Simulation summary

At the HSE06 level, famatinite-type In<sub>3</sub>GaAs<sub>4</sub> shows a computed band gap of 0.5 eV. As measured, In0.75Ga0.25As (alloy, F-43m) has a band gap of 0.57 eV (12 K, band-to-band photoluminescence peak).